When HfSe2 [P42/nmc] is calculated with HSE06@PBE, the calculated band gap is 0.98 eV. When HfSe2 (P-3m1) is measured, the band gap is 1.1 eV.
We ran GGA-PBEsol on orthorhombic Ta2MoRu3Si3 [Amm2, no. 38] (using the Zr2MoRu3Si3 cell parameters) and found that its calculated band gap is 0.00 eV.
When monoclinic Al8Se7S [Pm, no. 6] is calculated with r2SCAN+D4, the calculated band gap is 1.51 eV.
We ran GGA-PBEsol on CeScSi-type GdTiGe (-1% isotropic strain within the (001) plane) and found that its calculated band gap is 0.00 eV.
When tetragonal NaMgAs [P4/nmm, no. 129] (uniaxial [001] strain of +1.5%) is calculated with HSE06@PBE, the calculated band gap is 1.57 eV.
When CsHgBr3 [P63/mmc] is calculated with HSE06@PBE, the calculated band gap is 2.74 eV. Experiment gives CsHgBr3 (trigonal noncentrosymmetric, P32) a band gap of 3.0 eV (powder, UV-vis diffuse reflectance).
When a 2D form of PtO2 is calculated with GGA-PBEsol, the calculated band gap is 1.69 eV.
When tetragonal ZnF2 (+0.8% isotropic strain within the (001) plane) is calculated with DFT-LDA, the calculated band gap is 3.16 eV. When unstrained ZnF2 (P42/mnm) is measured, the band gap is 7.0 eV.
We ran GGA-PBE on orthorhombic CsGeI2Br [Pmmm, no. 47] (uniaxial [100] strain of -1%) and found that its calculated band gap is 1.60 eV.
When alpha-quartz SiO2 (+3.6% isotropic strain within the (0001) plane) is calculated with GW (G0W0 from PBEsol), the calculated band gap is 8.68 eV. As measured, unstrained SiO2 (quartz, P3121) has a band gap of 9.0 eV (approximate).
When a sheet of InSbSeTe2 is calculated with HSE06@PBE, the calculated band gap is 1.08 eV.
When orthorhombic WRe3B8 [Imm2, no. 44] is calculated with GGA-PBEsol, the calculated band gap is 0.00 eV.
We ran GGA-PBEsol on rhombohedral Cs2ZnSeSO6 [R-3m, no. 166] (-0.5% isotropic strain within the (0001) plane) and found that its calculated band gap is 3.65 eV.
When monoclinic Na2Be2O3 [P2_1/c, no. 14] (under +3.38% shear between [001] and [010]) is calculated with r2SCAN meta-GGA, the calculated band gap is 5.17 eV.
We ran PBE0@PBE on β-Si3N4 (uniaxial [1-100] strain of -2%) and found that its calculated band gap is 6.31 eV. When unstrained Si3N4 (amorphous) is measured, the band gap is 5.0 eV (stoichiometric).
When Li5Cl4Br [I4/mmm] is calculated with GGA-PBEsol, the calculated band gap is 5.69 eV.
When TiWS2Se2 [P3m1] is calculated with r2SCAN+D3(BJ), the calculated band gap is 0.00 eV.
We ran HSEsol on trigonal In2PAs [P3m1, no. 156] ((0001)-plane biaxial strain: +3%, cell clamped out of plane) and found that its calculated band gap is 0.30 eV.
We ran DFT-LDA on monoclinic In3AlN4 [Pm, no. 6] (uniaxial [100] strain of +2%) and found that its calculated band gap is 0.30 eV.
We ran MS2 on MgAl2HfO6 [P4/mmm] and found that its calculated band gap is 2.49 eV.
When monoclinic Cd2Zn6S7Se [Cm, no. 8] (-0.75% isotropic strain within the (010) plane) is calculated with GGA-PBEsol, the calculated band gap is 1.47 eV.
We ran SCAN on Ge2SbGaTe5 [P3m1] (P3m1 order with 20% unlike pairs) and found that its calculated band gap is 0.00 eV.
We ran HSE06@PBE on HfSi4C5 [P3m1] and found that its calculated band gap is 1.88 eV.
When tetragonal AuCl [P4_2/ncm, no. 138] is calculated with PBE0, the calculated band gap is 3.49 eV.